Computed values

Tb3As2S in No. 71 was studied in linear response in r2SCAN, where its dimensionless e-ph coupling constant equals 0.24.
CsZnSbS3O12 in No. 173 was studied in DFT-r2SCAN, where its static dielectric constant equals 8.8.
Rb2GeIBr3 in Cm was studied in DFT-r2SCAN, where its high-frequency dielectric constant equals 4.70.
Y3AsS2 in No. 71 (wavelength: 633, thickness: 200) was studied in DFT-PBEsol, where its minimum plasma frequency over polarization directions equals 5.29 eV, its second-largest principal plasma energy ħω_p as a fraction of the largest equals 0.95, its energy width ΔE of the transparent range above the lowest plasmon resonance equals 0.00 eV, its spectral reflectance at 633 nm equals 15 %, its plasmonic FOM (−Re ε/Im ε) at 633 nm equals 0.00 and its lightness in CIE L*a*b* colour space equals 46.
WSe2 in P63/mmc (carriers: holes) was studied in a calculation of masses (PBEsol's bands fitted to HSE06's, with spin-orbit coupling), where its assured hole complexity factor calculated with the HSE06 hybrid functional equals 1 and its smallest HSE06-calculated vertical energy distance from the hole band to the next band near the VB edge equals 0.63 eV.
Within a learned potential, at 300 K with vibrations, on a structure that the potential relaxed and DFT didn't, LuLa7 in No. 225 is found to have a V(300 K) from an ML potential including phonons of 36.04 Å3/atom.
PtLi2 in No. 164 was studied in DFT-r2SCAN, where its resistivity ρ at 300 K equals 6.1 micro-ohm cm.
pyrite-type MgSe2 was studied in r2SCAN, of the electrons alone, at long wavelengths, where its birefringence Δn equals 0.000 and its optical index n equals 2.549.
HIO in No. 62 was studied in r2SCAN+D4, where its E_form equals -0.49 eV atom⁻¹.
Within r2SCAN+rVV10, Sr2Lu5As5 in I4/mmm is found to have a ρ of 7.15 g cm⁻³, an energy relative to the most stable decomposition products of 37 meV atom⁻¹, a cohesive energy of 4.90 eV atom⁻¹ and an electronic DOS g(EF) of 0.22 per eV per atom.
Within r2SCAN+rVV10, Sb4S5I2 in No. 5 is found to have an E_form of -0.31 eV atom⁻¹.
Experimentally, BaTeO3 (P21/m) has a volume of 18.76 Å³/atom (diffraction). Within DFT-HSE06, BaTeO3 in R3m is found to have a volume of 19.0 Å3/atom.
PdNiBa2H5 in No. 107 was studied in DFT-r2SCAN, where its volume equals 13.6 Å3/atom.
K2F3 in No. 139 was studied in r2SCAN+rVV10, where its E_form equals -2.41 eV atom⁻¹.
Within derived from G0W0@r2SCAN, Au3Rb4Cl in No. 229 (start: r²SCAN) is found to have a calculated G0W0 bandgap mismatch relative to a target of 2.3 eV of 0.35 eV.
Hg3LiS3I in No. 160 was studied in DFT-HSE06, where its calculated VBM–CBM gap equals 1.35 eV.